Simulation summary

DFT-PBEsol gives B replacing Si (next to 1 C) in CGe2Si2Sn (space group P3m1) (12.5% B-doped, at a (0001) biaxial strain of -2% (ordered structure's axes)) a cell length a of 3.716 angstrom, a c lattice constant of 9.306 angstrom, an average distance from the impurity site to its closest neighbour of 1.603 angstrom and a relative change in volume per atom of -0.980 %.
DFT-PBEsol gives LaMg2O4Rb (space group P4/mmm) a cell length a of 4.046 angstrom, a c lattice constant of 7.443 angstrom, a mass density of 4.592 g/cm3, an average nearest-neighbor distance of 2.212 angstrom and a mean nearest-neighbour (NN) distance of rubidium for a coordination number of 8 of 2.999 angstrom.
DFT-PBE gives Al2As2BP (space group I-4m2) a cell length a of 3.753 angstrom, a c lattice constant of 16.50 angstrom, a mass density of 3.510 g/cm3, an average nearest-neighbor distance of 2.277 angstrom and a mean nearest-neighbour (NN) distance of aluminum for a coordination number of 4 of 2.396 angstrom.
DFT-PBE predicts that ordered Sc0.5Al0.5N (space group R-3m) has a cell length a of 3.057 angstrom, a c lattice constant of 14.82 angstrom, a mass density of 4.149 g/cm3, an average nearest-neighbor distance of 2.128 angstrom and a minimum interatomic distance of 2.100 angstrom.
DFT-PBEsol predicts that Ga2O8Sc2Si (space group C2/m) has a cell length a of 11.57 angstrom, a lattice constant b of 2.948 angstrom, a c lattice constant of 9.727 angstrom, a mass density of 4.633 g/cm3, an average nearest-neighbor distance of 1.881 angstrom and a conventional unit cell angle β of 123.6 degrees.
DFT-PBE predicts that Te substituting for Sb (site 1 of 4) in In2PSb (space group Pmm2) (25% Te) has a cell length a of 4.493 angstrom, a lattice constant b of 4.499 angstrom, a c lattice constant of 25.24 angstrom, an average nearest-neighbor distance at the 4-coordinate dopant site of 2.959 angstrom and a relative change in volume per atom of 2.070 %.
DFT (LDA) gives Si2Sn (space group I4_1/amd) a cell length a of 4.935 angstrom, a c lattice constant of 9.422 angstrom, a mass density of 5.062 g/cm3, an average nearest-neighbor distance of 2.511 angstrom and a minimum interatomic distance of 2.405 angstrom.
DFT-PBEsol gives chalcopyrite AgAlS2 (space group I-42d) a cell length a of 5.627 angstrom, a c lattice constant of 10.45 angstrom, a mass density of 3.995 g/cm3, an average nearest-neighbor distance of 2.324 angstrom and a minimum interatomic distance of 2.262 angstrom. Experiment gives it a = 5.695, c = 10.26 Å and a density of 3.94 g/cm³ (chalcopyrite).
DFT-PBE predicts that Br3Cl3Cs2Pb2 (space group Amm2) has a cell length a of 6.085 angstrom, a lattice constant b of 11.48 angstrom, a c lattice constant of 11.18 angstrom, a mass density of 4.363 g/cm3, an average nearest-neighbor distance of 3.083 angstrom and a mean nearest-neighbour (NN) distance of lead for a coordination number of 6 of 2.965 angstrom.
DFT-PBE gives Al replacing Pb in Ag5O6Pb2 (space group P-31m) (25% Al substitution) a cell length a of 5.877 angstrom, a c lattice constant of 6.439 angstrom, an average nearest-neighbor distance at the 6-coordinate dopant site of 1.993 angstrom and a relative change in volume per atom of -6.766 %.
DFT-PBE predicts that Nb has a cell length a of 3.308 angstrom, a mass density of 8.526 g/cm3, an average nearest-neighbor distance of 2.865 angstrom and a mean nearest-neighbour (NN) distance of niobium for a coordination number of 8 of 2.865 angstrom. Experimentally, Nb (Im-3m) has a = 3.29 Å (bcc) and a density of 8.57 g/cm³ (cubic, 298 K).
DFT-PBE gives LiNbOS (space group Pmm2) a cell length a of 3.218 angstrom, a lattice constant b of 3.713 angstrom and a c lattice constant of 5.153 angstrom.